Computed values

Crystal, Symmetry, System, Theory, Remark, Result, expt.
MgZr₂Ge, P4/mmm, -, MS2, -, theoretical band gap 0.00 eV, -
BaZnO2, R-3m, at 1 GPa, PET-OMAD-S (machine-learned potential), -, volume 21.5 Å³/atom, BaZnO2 (P3121) at ambient pressure: volume 16.84 Å³/atom (diffraction)
Pb5SnTe6, C2/m, "+2.25% biaxial strain in the (100) plane, other dimensions held", GFN1-xTB (tight binding), without LO-TO splitting, top optical phonon 159 cm-1, -
Ca2PdPtGe6, Amm2, -, HSEsol, -, volume 19.3 Å³/atom, -
AuAlS₂, R3̄m, under biaxial strain of +2% in the (0001) plane, DFT (PBEsol), -, "energy relative to the unstrained cell 6.030 meV/atom; mean in-plane stress, positive in tension 2.457 GPa", -
Be₂Cd₂ZnHgS₆, Cm, applied [100]–[010] shear of +1.5%, DFT (PBEsol), without LO-TO splitting, top optical phonon 599 cm-1, -
MgSn₅, P6̄2m, uniaxial [0001] strain of +2.25%, optB88-vdW, doubtful, energy relative to the unstrained cell 2.219 meV/atom, -
Ta₁₀VMo, I4/mmm, -, r2SCAN meta-GGA, -, theoretical band gap 0.00 eV, -
barium hexafluorostannate, R3̄m, -, HSE06 hybrid DFT, -, theoretical smallest direct gap 7.506 eV, -
In4Al4PAs7, R3m, -, HISS+SOC, -, volume 24.8 Å³/atom, -
Mn₂CoGe, F4̄3m, "+1.5% uniaxial deformation along [001], cell otherwise fixed", CHGNet 0.3.0 (machine-learned potential), without LO-TO splitting, top optical phonon 156 cm-1, -
CsKLuInCl₆, R3, -, PET-MAD-S 1.6 (machine-learned potential), -, bulk modulus 16 GPa, -
Si₂ZrTiO₈, Cmm2, -, MS-PBEl, -, volume 9.8 Å³/atom, -
Ta₂BeNb₃, R3̄m, -, MACE-MPA-0 (machine-learned potential), -, energy of formation 0.14 eV/atom, -
Cd₃Hg₂S₂Te₃, Imm2, -, DFT (PBEsol), -, lowest optical phonon at the zone centre (negative if imaginary) 21.53 cm⁻¹, -
ScTiRh, P4/nmm, -, PBEsol+SOC, doubtful: it includes the strain energy of another functional's geometry, energy of formation -0.58 eV/atom, -
BaLaCu₂Ge₂, P4mm, -, HSE06 hybrid DFT, -, density of states within about 0.2 eV of the Fermi level 0.345 states/eV per atom; shear modulus (Hill average) 26.74 GPa; Young's modulus (Hill average) 65.90 GPa; elastic constant C11 105.0 GPa; elastic constant C12 21.63 GPa; elastic constant C13 25.74 GPa, -
AgZnSbO₄, I4̄, with the lattice vectors of AgZnAsO₄, HSE06 hybrid DFT, -, theoretical smallest direct gap 2.105 eV, -
Rb2TeO4, I-42m, -, DFT-LDA, -, volume 27.3 Å³/atom, -
InB₃AsSb₃, P3m1, -, r²SCAN+SOC, -, energy of formation 0.28 eV/atom, -
barium triselenide, Cmcm, -, DFT (PBEsol), -, volume 32.1 Å³/atom, BaSe3 (P-421m): volume 28.15 Å³/atom (diffraction)
Hf₂TiS₂Se₄, P3m1, "-4.5% (0001) biaxial strain, out-of-plane dimension fixed", MGGAC, -, density of states within about 0.2 eV of the Fermi level 0.107 states/eV per atom, -
Ga5AsSb4, Imm2, -, DFT (PBEsol), without LO-TO splitting, top optical phonon 246 cm-1, -
CaCu₄Cd, F4̄3m, with the lattice vectors of CaCu₄In, DFT (PBEsol), -, density of states within about 0.2 eV of the Fermi level 0.585 states/eV per atom, -